Simulation summary

monoclinic ordered InP0.375As0.625 [P2, no. 3] was studied in HSE06, where its calculated minimum vertical band gap equals 0.733 eV.

Within PBE, Hg2SeTe [P-4m2] is found to have a lattice parameter along the a axis of 4.582 Å, a c-axis lattice parameter of 6.448 Å, a D_calc of 7.455 g/cm³, an average nearest-neighbor distance of 2.773 Å and a minimum nearest-neighbour distance for Hg of 2.744 Å.

A sheet of WSSe (+0.8% biaxial strain in its plane) was studied in PBE0@PBE (remark: doubtful), where its E_vac − E_VBM equals 6.4 eV.

Within PBE, Pt [Fm-3m] (at 3 GPa) is found to have a density of electronic states g(E) within roughly 0.2 eV on either side of the Fermi level of 1.838 states/eV per atom, an avg. Fermi velocity vF of 4.201 10⁵ m/s, a ħω_p (directional average) of 8.610 eV and a ⟨ρλ⟩ (orientational average) of 3.549 10⁻¹⁶ Ω m². When Pt (Fm-3m) at ambient pressure is measured, the plasma energy is 5.15 eV (Drude fit by eye to infrared optical constants).

Within vdW-DF-C09, cubic Li2AgIn [F-43m, no. 216] is found to have an E_form of -0.3 eV/atom.

hexagonal ordered InSe0.5S0.5 [P-6m2, no. 187] (P-6m2-type order, 0% pairs of dissimilar atoms) was studied in PBE+D3(BJ), where its average volume per atom equals 28 Å³/atom.

Within rev-vdW-DF2, rock salt boron nitride is found to have a D_calc of 3.841 g/cm³, an average nearest-neighbor distance of 1.750 Å, a lattice parameter along the a axis of 3.501 Å and a minimum nearest-neighbour distance for B of 1.750 Å. In experiments on BN (cubic, F-43m), the density is 3.49 g/cm³ (polycrystal, compact pressed at 2440 C, no residual graphitic BN, water immersion).

monoclinic ordered In0.25Al0.75P0.5As0.5 [Pm, no. 6] (biaxially strained by +0.8% in the (001) plane) was studied in PBE (remark: doubtful), where its CBM effective mass equals 0.34 m0.